- TiHf2NbSi4 (Pmmm): PBEsol cell volume per atom 15.9 Å^3/atom
- MoSe2, sheet, +1% biaxial strain in its plane: LDA strain-induced change in total energy 2.453 meV per atom, mean in-plane stress (σxx + σyy)/2 (negative in compression) 1.454 N/m
- CoNiAl2 (P3m1): PBEsol computed band gap 0.00 eV
- beta-ZrNCl, under an applied pressure of 3 GPa: PBE+D3(BJ) relative volume change -5.106 %
- Ge2Sb2Se5 (Cm), -0.8% isotropic strain within the (010) plane: r2SCAN strain-induced change in total energy 0.934 meV per atom, average in-plane stress (σxx + σyy)/2 (tensile > 0) -0.650 GPa
- Na2CrO2F (P-3m1): PBE+U magnetic moment per atom 0.50 μ_B/atom
- HfSnS2Se2 (P3m1): PBE0 computed band gap 2.03 eV
- Sn3Si7 (R3m): PBEsol formation enthalpy 0.14 eV/atom
- Si3C2Ge (Imm2), -3% biaxial strain in the (001) plane: r2SCAN distance from silicon to the furthest atom in its first coordination sphere 1.911 Å, relative change in the (001) interplanar spacing 2.218 %
- In2VPO8 (Amm2): rev-vdW-DF2 conduction-band effective mass 0.50 m₀
- WZ AlAs: PET-OMAD-S (machine-learned potential) elastic stiffness constant C44 29.52 GPa, Poisson's ratio (Voigt–Reuss–Hill average) 0.285, Vickers hardness predicted by an empirical model 5.331 GPa, longitudinal wave speed cL in a polycrystal 5.636 km s⁻¹, polycrystalline transverse sound velocity 3.091 km s⁻¹, Debye temperature ΘD from the average sound velocity 361.3 K [measured: AlAs (F-43m): Knoop hardness 5 GPa, longitudinal speed of sound 5.7 km/s (approximate, derived from GaAs/AlAs superlattice line frequencies with elastic model, along growth axis, Raman folded acoustic phonons); AlAs (sphalerite, F-43m): Debye temperature 417 K; AlAs (zincblende, F-43m): Poisson's ratio 0.3]
- VO2, two-dimensional crystal: PW91 WF 6.92 eV
- GeMo2SnTe6 (R3), -0.5% isotropic strain within the (0001) plane: LDA DOS near EF (about ±0.2 eV) 1.309 states/eV per atom, largest local spin magnetic moment μ_spin 0.000 Bohr magnetons
- Cu2S (Pn-3m), -1.5% biaxial strain in the (001) plane: r2SCAN computed band gap 1.52 eV [measured: unstrained Cu2S (phase not stated): band gap 1.2 eV (0 K)]
- SnReS4, sheet: PBE average nearest-neighbor distance ⟨dNN⟩ 2.436 Å, thickness excluding van der Waals radii 3.151 Å, cell length a 3.320 Å, lattice constant b 6.286 Å, average distance from the Re site to its 6 nearest neighbors 2.404 Å
- PtPdSi2 (P2_1/m), (001)-plane biaxial strain: -3%, cell clamped out of plane: PBE DOS near EF (about ±0.2 eV) 0.230 states/eV per atom